{"compound": "TaMoC₂ (100)", "space_group": "Imm2", "system": "8.8 Å thick layer", "method": "vdW-DF2", "work function [eV]": 3.94}
{"compound": "CoPd (001)", "space_group": "C2/m", "system": "4.4 Å thick layer", "method": "BLYP", "work function [eV]": 4.58}
{"compound": "TaMo₂ (110)", "space_group": "Fmmm", "system": "5.3 Å thick layer", "method": "GGA-PBE", "work function [eV]": 4.03}
{"compound": "Fe6SSe5", "space_group": "Pm", "system": "sheet, 1 layer", "method": "rev-vdW-DF2", "remark": "doubtful", "work function [eV]": 4.66}
{"compound": "KCoMnAs₂ (100)", "space_group": "I-4m2", "system": "3.8 Å thick layer", "method": "GGA-PBEsol", "work function [eV]": 4.28}
{"compound": "AlB2-type TiB2", "space_group": "P6/mmm", "system": "(11-20) surface, 6.0 Å film", "method": "r²SCAN", "work function [eV]": 4.67, "experiment": "TiB2 (P6/mmm): work function = 4.08 eV (extrapolated to 0 K from linear high-temperature dependence)"}
{"compound": "VReSi₄ (100)", "space_group": "C2/m", "system": "3.9 Å thick layer", "method": "GGA-PBE", "work function [eV]": 4.50}
{"compound": "TaSi₂ (001)", "space_group": "I4/mmm", "system": "4.1 Å thick layer", "method": "BLYP", "work function [eV]": 4.04, "experiment": "TaSi2 (P6422): work function = 4.75 eV"}
{"compound": "Co₂GeSi (100)", "space_group": "P2₁", "system": "13.6 Å thick layer", "method": "GGA-PBEsol", "work function [eV]": 4.61}
{"compound": "Nb", "system": "(111)-oriented slab, ~8 Å thick, outermost Nb replaced by Ta", "method": "GGA-PBEsol", "work function [eV]": 3.91}
{"compound": "TaWSi₄ (100)", "space_group": "Cmmm", "system": "6.9 Å thick layer", "method": "vdW-DF-C09", "work function [eV]": 4.22}
{"compound": "TiRuSi", "space_group": "Pnma", "system": "(001) surface, 7.2 Å film", "method": "GGA-PBE", "work function [eV]": 3.64}
{"compound": "CoPdNi (11-20)", "space_group": "P3m1", "system": "5.2 Å thick layer", "method": "revPBE", "work function [eV]": 4.08}
{"compound": "WMoO6", "system": "Ta substituting for W in a sheet, 1 in 4", "method": "GGA-PBEsol", "remark": "doubtful", "work function [eV]": 9.06}
{"compound": "Cu", "system": "(001)-oriented slab, ~14 Å thick, outermost Cu replaced by Co", "method": "GGA-PBEsol", "work function [eV]": 4.96}
{"compound": "TaV (100)", "space_group": "Cmmm", "system": "8.0 Å thick layer", "method": "GGA-PBE", "work function [eV]": 3.70}
{"compound": "Ti₂C (11-20)", "space_group": "R-3m", "system": "7.7 Å thick layer", "method": "GGA-PBEsol", "work function [eV]": 2.60}
{"compound": "PtNiAl₃ (11-20)", "space_group": "P3m1", "system": "6.2 Å thick layer", "method": "GGA-PBE", "work function [eV]": 4.61}
{"compound": "Rh₃Te₄ (001)", "space_group": "C2/m", "system": "11.8 Å thick layer", "method": "GGA-PBEsol", "work function [eV]": 4.76}
{"compound": "Nb₃Au₂ (001)", "space_group": "I4/mmm", "system": "22.7 Å thick layer", "method": "GGA-PBEsol", "work function [eV]": 4.89}
{"compound": "TaNbAsP", "space_group": "P3m1", "system": "(11-20) surface, 5.1 Å film", "method": "GGA-PBE", "work function [eV]": 4.46}
{"compound": "C49 ZrSi₂ (001)", "system": "5.5 Å thick layer", "method": "GGA-PBE", "work function [eV]": 4.34, "experiment": "ZrSi2 (Cmcm): work function = 3.95 eV"}
{"compound": "Sr₂AgO₄ (001)", "space_group": "I4/mmm", "system": "18.7 Å thick layer", "method": "vdW-DF", "work function [eV]": 4.04}
{"compound": "CrB4", "space_group": "Immm", "system": "(110) surface, 7.3 Å film", "method": "GGA-PBEsol", "remark": "doubtful", "work function [eV]": 5.31}
{"compound": "delta-HfN (001)", "system": "6.8 Å thick layer", "method": "GGA-PBEsol", "work function [eV]": 2.04, "experiment": "HfN (Fm-3m): work function = 3.7 eV"}
{"compound": "MnRuP₂ (100)", "space_group": "Pmn2₁", "system": "7.4 Å thick layer", "method": "GGA-PBEsol", "remark": "doubtful", "work function [eV]": 4.83}
{"compound": "HfCoNiSi₂ (100)", "space_group": "I-4m2", "system": "3.7 Å thick layer", "method": "PBE+rVV10L", "work function [eV]": 4.41}
{"compound": "Ag", "space_group": "R-3m", "system": "(11-20) surface, 4.3 Å film", "method": "r²SCAN", "work function [eV]": 4.29, "experiment": "Ag (Fm-3m): work function = 4.31 eV (zero-temperature intercept of linear fit in T)"}
{"compound": "TiNbInC (11-20)", "space_group": "P-6m2", "system": "4.7 Å thick layer", "method": "GGA-PBEsol", "work function [eV]": 3.87}
{"compound": "TaCo₂Al (110)", "space_group": "P4/mmm", "system": "7.9 Å thick layer", "method": "GGA-PBEsol", "work function [eV]": 4.57}
{"compound": "InGaTe2", "system": "neutral In-on-Te antisite (next to 3 Ga) in a sheet, 36-atom cell", "method": "PBE+D4", "remark": "doubtful", "work function [eV]": 4.62}
{"compound": "RuCuAl₄ (100)", "space_group": "I422", "system": "11.9 Å thick layer", "method": "rev-vdW-DF2", "work function [eV]": 4.30}